## trigonal MgMnTeO6 (#149)
HSE06 results
remark: not the ground state
magnetization M: 0.33 μB per atom

## cubic Mn3Sn (#223)
HSE06 results
remark: not the ground state
magnetization M: 3.02 μB per atom

## rhombohedral Co3Pt2Fe3 (#166)
HSE06 results
magnetization M: 2.11 μB per atom

## tetragonal MnReIr8 (#83), spins parallel
PBEsol results
magnetization M: 0.23 μB per atom

## tetragonal CrPd5P (#123)
OFR2 results
magnetization M: 0.50 μB per atom

## tetragonal Sc3CoPt2 (#123), -1.5% biaxial strain in the (001) plane
OFR2 results
remark: doubtful
magnetization M: 0.11 μB per atom

## tetragonal Pt2RhCo4Ni (#123)
PBEsol results
magnetization M: 1.15 μB per atom

## FeCo4Pt8 (C2/m), at 8 GPa
PBEsol results
magnetization M: 0.98 μB per atom

## tetragonal CsTlMnCl4Br2 (#119)
DD-r²SCANH results
magnetization M: 0.33 μB per atom

## cubic RhCo3C (#221), on the lattice of RhCo3N
LDA results
magnetization M: 0.87 μB per atom

## Co2P2O7 (P21/c)
PBEsol results
magnetization M: 0.55 μB per atom

## rhombohedral Gd2C (#166)
HSE06 results
magnetization M: 5.13 μB per atom
expt.: saturation moment per atom 5.2 μB (anti-CdCl2-type layered rhombohedral, single crystal, 2 K, vibrating sample magnetometry)

## tetragonal CoAu7 (#139), on the lattice of CoPd7
LDA results
magnetization M: 0.16 μB per atom

## tetragonal RhNi4 (#139), +2% biaxial strain in the (001) plane
PBEsol results
magnetization M: 0.64 μB per atom

## PuCo3 (R-3m)
r²SCAN results
magnetization M: 1.96 μB per atom

## orthorhombic Ag4Co (#72)
r²SCAN results
magnetization M: 0.37 μB per atom